{"formula": "ordered CdGeAs0.5P1.5", "sg": "Pc", "xc": "r2SCAN", "average volume per atom [Å³ per atom]": 23.1}
{"formula": "SnGe2O6", "sg": "P4_2/mnm", "xc": "HSE06", "average volume per atom [Å³ per atom]": 10.2}
{"formula": "CaO2", "sg": "I4/mmm", "xc": "r2SCANh", "average volume per atom [Å³ per atom]": 11.9}
{"formula": "CsNi2Te2", "sg": "I4/mmm", "xc": "r2SCAN", "average volume per atom [Å³ per atom]": 27.1}
{"formula": "Ba3AsN", "sg": "P63/mmc", "xc": "r2SCAN+rVV10", "average volume per atom [Å³ per atom]": 29.8}
{"formula": "RuAsSe", "sg": "P2_1", "xc": "r2SCAN+rVV10", "average volume per atom [Å³ per atom]": 17.6}
{"formula": "Hf3Ti2TaN6", "sg": "P-6m2", "xc": "r2SCAN", "average volume per atom [Å³ per atom]": 10.8}
{"formula": "CaNd3Te4", "sg": "Cmmm", "xc": "r2SCAN", "average volume per atom [Å³ per atom]": 32.1}
{"formula": "BaHgS2", "sg": "I4/mcm", "xc": "PBEsol", "average volume per atom [Å³ per atom]": 24.2, "measured": "BaHgS2 (Pmc21): volume = 27.86 Å³/atom (296 K, diffraction)"}
{"formula": "Cr3N2", "sg": "I4/mmm", "xc": "r2SCAN", "average volume per atom [Å³ per atom]": 9.9}
{"formula": "Cd6InSb4I3", "sg": "R3", "xc": "r2SCAN+rVV10", "average volume per atom [Å³ per atom]": 36.5}
{"formula": "TaSi2P4", "sg": "R3m", "xc": "r2SCAN+D4", "average volume per atom [Å³ per atom]": 19.3}